r²SCAN+D4 gives Al4AsN3 (Cm) a volume per atom of 12.9 Å³/atom.

DFT-r2SCAN gives VO2 (I41/amd) (remark: doubtful: it includes the strain energy of another functional's geometry) a total energy with respect to the C2/m structure of 52.96 meV/atom.

MACE-MPA-0 (machine-learned potential) gives Ga2In3Sb5 (No. 160) a K_0 of 44 GPa.

DFT-PBE gives SnHgSe2 (No. 166) a ΔE_f of -0.25 eV atom⁻¹.

rigid-ion Morse (force field) predicts that 9R-BaGeO3 (R-3m) (remark: without LO-TO splitting) has a highest Γ-point phonon frequency of 882 cm^-1.

Experimentally, unstrained SiC (33R, R3m) has a band gap of 3.0 eV. DFT-PBEsol gives 33R-SiC (No. 160) (+1.5% uniaxial strain along [11-20]) a calculated band-gap energy of 1.71 eV.

In experiments on AlLaO3 (R-3c), the electronic permittivity is 4.51 (perovskite, single crystal, FTIR reflectivity with factorized TO-LO fit) and the refractive index is 2 (at 1240 nm, spectroscopic ellipsometry). DFT-PBEsol predicts that rhombohedral perovskite AlLaO3 has a lowest zone-centre optic mode frequency (negative when imaginary) of 27.51 cm^-1, a mean clamped-ion dielectric constant of 4.755, an isotropically averaged refractive index n(λ → ∞) of 2.181 and a birefringence (n_e − n_o) of -0.018.

DFT-PBEsol gives SiSn (No. 44) (-1.2% biaxial strain in the (001) plane) an E_strain of 2.692 meV/atom and an average of the two in-plane principal stresses (tension taken as positive) of -1.221 GPa.

MACE-MPA-0 (machine-learned potential) predicts that Sn2Ba2O5S (No. 47) has a lowest zone-centre optic mode frequency (negative when imaginary) of -161.9 cm^-1.

DFT-r2SCAN gives GeCSe4 (C2) a calculated band-gap energy of 0.00 eV.

DFT-PBE predicts that Pb2SSe (P4/mmm) (-1.2% biaxial strain in the (001) plane) has a lattice parameter a of 4.275 Å, a unit cell dimension c of 6.133 Å, a crystal density of 7.785 g cm⁻³, a mean nearest-neighbour (NN) spacing of 3.023 Å, a min. Pb–1NN distance of 3.023 Å and a longest Pb bond length in the first coordination shell of 3.066 Å.

PBE+U predicts that VFe2ScO6 (No. 36) has a lattice parameter a of 8.406 Å, a unit-cell edge length b of 10.48 Å and a unit cell dimension c of 5.445 Å.

PET-OMat-S (machine-learned potential) predicts that Ti3Co3Ge2Si (P-6) (remark: without LO-TO splitting) has a highest Γ-point phonon frequency of 405 cm^-1.

DFT-PBE predicts that Pr12Mn5Bi (Immm) (remark: 4f levels left out) has a calculated k-mesh bandgap (can be wider than the actual bandgap, values under 0.1 eV given as 0) of 0.00 eV.

DFT-PBEsol gives Ag2CO3 (No. 12) (on the lattice of Na2CO3) an electron band mass of 0.47 m₀.

DFT-PBEsol predicts that VLi8O6 (No. 148) (+2.25% biaxial strain in the (0001) plane, other dimensions held) has a maximum local spin moment of 0.812 μB, an E_strain of 6.482 meV/atom and an average of the two in-plane principal stresses (tension taken as positive) of 5.479 GPa.